Calculated properties

Within r2SCAN+rVV10, tin(II) monofluorophosphate in No. 14 is found to have a pressure shift rate of the highest-frequency vibrational mode of 5.1 cm-1/GPa, a γ_i of the highest-frequency mode of 0.10, a minimum mode Grüneisen parameter γ_min (ω ≥ 50 cm-1) of -0.2 and a bulk modulus of 23 GPa.

BaPt₂S₃ in No. 92 was studied in DFT (r2SCAN), where its pressure shift rate of the highest-frequency vibrational mode equals 9.1 cm-1/GPa, its γ_i of the highest-frequency mode equals 1.44, its minimum mode Grüneisen parameter γ_min (ω ≥ 50 cm-1) equals -0.9 and its bulk modulus equals 70 GPa.

Within DFT (r2SCAN), BaHfO₈P₂ in No. 12 is found to have a pressure shift rate of the highest-frequency vibrational mode of 4.0 cm-1/GPa, a γ_i of the highest-frequency mode of 0.18, a minimum mode Grüneisen parameter γ_min (ω ≥ 50 cm-1) of -3.3 and a bulk modulus of 54 GPa.

Within r2SCAN+rVV10, AgNbRb₂Se₄ in No. 70 is found to have a pressure shift rate of the highest-frequency vibrational mode of 3.7 cm-1/GPa, a γ_i of the highest-frequency mode of 0.21, a minimum mode Grüneisen parameter γ_min (ω ≥ 50 cm-1) of 0.15 and a bulk modulus of 18 GPa.

Within r2SCAN+U, BaV3O8 in P21/m is found to have a pressure shift rate of the highest-frequency vibrational mode of 2.3 cm-1/GPa, a γ_i of the highest-frequency mode of 0.15 and a bulk modulus of 68 GPa.

Bi₂GeTe₄ in No. 166 was studied in r2SCAN+rVV10, where its pressure shift rate of the highest-frequency vibrational mode equals 3.0 cm-1/GPa, its γ_i of the highest-frequency mode equals 0.60, its minimum mode Grüneisen parameter γ_min (ω ≥ 50 cm-1) equals 0.0 and its bulk modulus equals 31 GPa.

Within DFT (r2SCAN), η-manganese(II) nitride in No. 139 is found to have a pressure shift rate of the highest-frequency vibrational mode of 3.5 cm-1/GPa, a γ_i of the highest-frequency mode of 0.81, a minimum mode Grüneisen parameter γ_min (ω ≥ 50 cm-1) of 0.04 and a bulk modulus of 147 GPa.

europium(II) hydride in No. 62 was studied in DFT (r2SCAN), where its pressure shift rate of the highest-frequency vibrational mode equals 21.2 cm-1/GPa, its γ_i of the highest-frequency mode equals 0.89, its minimum mode Grüneisen parameter γ_min (ω ≥ 50 cm-1) equals 0.49 and its bulk modulus equals 45 GPa. As measured, EuH2 (Pnma) has a bulk modulus of 39.9 GPa (powder, compression in helium).

Within r2SCAN+U, FeMn₂O₉Sr₃ in No. 164 is found to have a pressure shift rate of the highest-frequency vibrational mode of 7.8 cm-1/GPa, a γ_i of the highest-frequency mode of 1.97 and a bulk modulus of 173 GPa.

Al₂AsSb in No. 122 was studied in r2SCAN+rVV10, where its pressure shift rate of the highest-frequency vibrational mode equals 5.7 cm-1/GPa, its γ_i of the highest-frequency mode equals 1.03, its minimum mode Grüneisen parameter γ_min (ω ≥ 50 cm-1) equals -1.4 and its bulk modulus equals 66 GPa.

Within DFT (r2SCAN), Mg₅SSe₄ in No. 71 is found to have a pressure shift rate of the highest-frequency vibrational mode of 4.8 cm-1/GPa, a γ_i of the highest-frequency mode of 1.03, a minimum mode Grüneisen parameter γ_min (ω ≥ 50 cm-1) of 0.1 and a bulk modulus of 69 GPa.

Within DFT (r2SCAN), AsBaFMn in No. 129 is found to have a pressure shift rate of the highest-frequency vibrational mode of 5.8 cm-1/GPa, a γ_i of the highest-frequency mode of 1.14, a minimum mode Grüneisen parameter γ_min (ω ≥ 50 cm-1) of 0.9 and a bulk modulus of 53 GPa.

ZrRhSb in F-43m was studied in DFT (r2SCAN), where its pressure shift rate of the highest-frequency vibrational mode equals 2.9 cm-1/GPa, its γ_i of the highest-frequency mode equals 2.09, its minimum mode Grüneisen parameter γ_min (ω ≥ 50 cm-1) equals 1.85 and its bulk modulus equals 149 GPa.

vanadium monoselenide in No. 194 was studied in DFT (r2SCAN), where its pressure shift rate of the highest-frequency vibrational mode equals 4.8 cm-1/GPa, its γ_i of the highest-frequency mode equals 1.54, its minimum mode Grüneisen parameter γ_min (ω ≥ 50 cm-1) equals 1.3 and its bulk modulus equals 83 GPa.

Within r2SCAN+rVV10, cubic gallium antimonide is found to have a pressure shift rate of the highest-frequency vibrational mode of 4.9 cm-1/GPa, a γ_i of the highest-frequency mode of 1.21, a minimum mode Grüneisen parameter γ_min (ω ≥ 50 cm-1) of 1.21 and a bulk modulus of 56 GPa. Measurements on it find a bulk modulus of 56.43 GPa.

AuSn in No. 11 was studied in DFT (r2SCAN), where its pressure shift rate of the highest-frequency vibrational mode equals 4.1 cm-1/GPa, its γ_i of the highest-frequency mode equals 2.30, its minimum mode Grüneisen parameter γ_min (ω ≥ 50 cm-1) equals 2.1 and its bulk modulus equals 76 GPa.

PRuSe in No. 14 was studied in DFT (r2SCAN), where its pressure shift rate of the highest-frequency vibrational mode equals 3.8 cm-1/GPa, its γ_i of the highest-frequency mode equals 1.60, its minimum mode Grüneisen parameter γ_min (ω ≥ 50 cm-1) equals 0.5 and its bulk modulus equals 163 GPa.

AlB2-type NbB2 in P6/mmm was studied in DFT (r2SCAN), where its pressure shift rate of the highest-frequency vibrational mode equals 3.9 cm-1/GPa, its γ_i of the highest-frequency mode equals 1.43, its minimum mode Grüneisen parameter γ_min (ω ≥ 50 cm-1) equals 1.32 and its bulk modulus equals 295 GPa.

Within DFT (r2SCAN), Ge₂Pd in No. 225 is found to have a pressure shift rate of the highest-frequency vibrational mode of 3.6 cm-1/GPa, a γ_i of the highest-frequency mode of 2.37, a minimum mode Grüneisen parameter γ_min (ω ≥ 50 cm-1) of 2.37 and a bulk modulus of 111 GPa.

Within r2SCAN+rVV10, 2H-niobium disulfide is found to have a pressure shift rate of the highest-frequency vibrational mode of 5.7 cm-1/GPa, a γ_i of the highest-frequency mode of 0.52, a minimum mode Grüneisen parameter γ_min (ω ≥ 50 cm-1) of 0.11 and a bulk modulus of 37 GPa. Measurements on NbS2 (phase not stated) find a bulk modulus of 57 GPa.

Within DFT (r2SCAN), Ni₂OTi₄ in No. 227 is found to have a pressure shift rate of the highest-frequency vibrational mode of 6.9 cm-1/GPa, a γ_i of the highest-frequency mode of 2.44 and a bulk modulus of 170 GPa.

Within DFT (r2SCAN), B₆O₁₂SeZn₄ in No. 217 is found to have a pressure shift rate of the highest-frequency vibrational mode of 5.5 cm-1/GPa, a γ_i of the highest-frequency mode of 0.97, a minimum mode Grüneisen parameter γ_min (ω ≥ 50 cm-1) of -0.77 and a bulk modulus of 191 GPa.

BaYAgSe3 in Cmcm was studied in r2SCAN+rVV10, where its pressure shift rate of the highest-frequency vibrational mode equals 4.3 cm-1/GPa, its γ_i of the highest-frequency mode equals 1.10, its minimum mode Grüneisen parameter γ_min (ω ≥ 50 cm-1) equals 0.79 and its bulk modulus equals 50 GPa.

Within DFT (r2SCAN), VCr2Ga in Ama2 is found to have a pressure shift rate of the highest-frequency vibrational mode of 2.7 cm-1/GPa, a γ_i of the highest-frequency mode of 1.05, a minimum mode Grüneisen parameter γ_min (ω ≥ 50 cm-1) of 0.51 and a bulk modulus of 104 GPa.

Hf2Si in I4/mcm was studied in DFT (r2SCAN), where its pressure shift rate of the highest-frequency vibrational mode equals 3.2 cm-1/GPa, its γ_i of the highest-frequency mode equals 1.35, its minimum mode Grüneisen parameter γ_min (ω ≥ 50 cm-1) equals 1.0 and its bulk modulus equals 147 GPa.

ZrNiGe in Pnma was studied in DFT (r2SCAN), where its pressure shift rate of the highest-frequency vibrational mode equals 3.2 cm-1/GPa, its γ_i of the highest-frequency mode equals 1.86, its minimum mode Grüneisen parameter γ_min (ω ≥ 50 cm-1) equals 1.1 and its bulk modulus equals 162 GPa.

Within DFT (r2SCAN), AsCu₃S₄ in No. 215 (remark: In frozen waves, with the same functional and other k-points, the mode nearest to the one at 270 cm⁻¹ lies at 257, so that frequency is doubtful) is found to have a pressure shift rate of the highest-frequency vibrational mode of 6.0 cm-1/GPa, a γ_i of the highest-frequency mode of 1.52 and a bulk modulus of 82 GPa.

Within r2SCAN+rVV10, BiInS₃ in No. 11 is found to have a pressure shift rate of the highest-frequency vibrational mode of 6.4 cm-1/GPa, a γ_i of the highest-frequency mode of 0.78, a minimum mode Grüneisen parameter γ_min (ω ≥ 50 cm-1) of 0.27 and a bulk modulus of 38 GPa.

Within DFT (r2SCAN), P₂Ru₂Y in No. 139 is found to have a pressure shift rate of the highest-frequency vibrational mode of 6.2 cm-1/GPa, a γ_i of the highest-frequency mode of 2.48, a minimum mode Grüneisen parameter γ_min (ω ≥ 50 cm-1) of 1.0 and a bulk modulus of 166 GPa.

ZrCu2P2 in P-3m1 was studied in DFT (r2SCAN), where its pressure shift rate of the highest-frequency vibrational mode equals 3.9 cm-1/GPa, its γ_i of the highest-frequency mode equals 1.54, its minimum mode Grüneisen parameter γ_min (ω ≥ 50 cm-1) equals 1.54 and its bulk modulus equals 138 GPa.

zinc thioaluminate in No. 227 was studied in DFT (r2SCAN), where its pressure shift rate of the highest-frequency vibrational mode equals 7.0 cm-1/GPa, its γ_i of the highest-frequency mode equals 1.51, its minimum mode Grüneisen parameter γ_min (ω ≥ 50 cm-1) equals 0.0 and its bulk modulus equals 95 GPa.

Within DFT (r2SCAN), cubic Laves phase Co₂Sc is found to have a pressure shift rate of the highest-frequency vibrational mode of 5.0 cm-1/GPa, a γ_i of the highest-frequency mode of 2.20, a minimum mode Grüneisen parameter γ_min (ω ≥ 50 cm-1) of 0.39 and a bulk modulus of 140 GPa.